Simulation summary

formula; space group; case; method; remark; result; lab value
Pb6S5Se; C2/m, monoclinic; -; DFT-r2SCAN; doubtful; mean electron effective mass 0.17 m_e; -
β-Si3N4; P63/m, hexagonal; under uniaxial strain of +1% in the [11-20] direction; PET-MAD-S 1.6 (machine-learned potential); -; "energy relative to the unstrained cell 0.998 meV/atom; uniaxial stress, positive in tension 3.097 GPa"; -
B2 RuGa; Pm-3m; -; DFT-r2SCAN; without LO-TO splitting; highest zone-center phonon frequency 219 cm-1; -
Ca2PbCl6 (calcium lead chloride); P-3m1, trigonal; -; SevenNet-0 (machine-learned potential); -; bulk modulus 37 GPa; -
Pd5Hg; P3m1; +0.5% biaxial strain in the (11-20) plane; DFT-PBE; -; "energy relative to the unstrained cell 0.425 meV/atom; mean in-plane stress, positive in tension 0.795 GPa"; -
hcp Rh; -; -; GFN1-xTB (tight binding); -; "elastic constant C44 15.53 GPa; Poisson's ratio (Hill average) 0.404; longitudinal speed of sound in a polycrystal 4.526 km/s; transverse speed of sound in a polycrystal 1.815 km/s; elastic Debye temperature 251.7 K"; "Rh (Fm-3m): Poisson's ratio = 0.27, transverse speed of sound = 3470 m/s, Debye temperature = 512 K (compiled low-temperature limit); Rh (fcc, Fm-3m): longitudinal speed of sound = 6194 m/s"
TaNbCN; P-6; +1% uniaxial strain along [0001]; DFT-PBE; -; "density of states within about 0.4 eV of the Fermi level 0.359 states/eV per atom; energy relative to the unstrained cell 1.881 meV/atom; uniaxial stress, positive in tension 5.252 GPa"; -
InB3Sb4; R3m; -; PET-OMat-S (machine-learned potential); -; "elastic constant C11 137.2 GPa; elastic constant C12 37.14 GPa; elastic constant C13 24.80 GPa; elastic constant C33 60.38 GPa; elastic constant C44 -0.58 GPa"; -
WVC2 (tungsten vanadium carbide); Pmm2, orthorhombic; (001)-plane biaxial strain: +3%; DFT-PBE; -; "density of states within about 0.2 eV of the Fermi level 0.737 states/eV per atom; mean Fermi velocity 3.026 10⁵ m/s"; -
Zr2FeNi3; R-3m; -; optB86b-vdW; -; "density of states within about 0.2 eV of the Fermi level 1.128 states/eV per atom; spin polarisation near the Fermi level -29.55 %; largest spin moment on one atom 0.944 μB"; -
MnFeTi2O6 (manganese iron titanium oxide); R3, rhombohedral; at 4.5 gigapascals; DFT-PBEsol; -; change in volume -2.362 %; -
SnGeO4; Cmmm; -2% biaxial strain in the (001) plane; DFT (LDA); -; lowest optical phonon at the zone centre (negative if imaginary) 115.2 cm⁻¹; -
ordered Sc0.6In0.4N; R-3m, rhombohedral; (0001)-plane biaxial strain: +2.4%; PET-OMAD-S (machine-learned potential); -; volume 12.1 Å³/atom; -
Pt7Au; Fm-3m; -; DFT-PBE; -; formation energy 0.03 eV/atom; -
CuSn3O4 (copper tin oxide); P4mm, tetragonal; -; r²SCAN+D3(BJ); -; "lattice constant a 3.803 Å; lattice constant c 9.030 Å; density 6.150 g/cm³; mean distance to the nearest neighbour 2.114 Å; shortest distance from Sn to its first shell of neighbours 2.209 Å; longest distance from Sn to its first shell of neighbours 2.231 Å"; -
ordered Mg0.5Zn0.5O; R3m, rhombohedral; -; HSE06@PBE; -; computed band gap 3.35 eV; Mg0.5Zn0.5O (alloy, P63mc): band gap = 4.5 eV (film)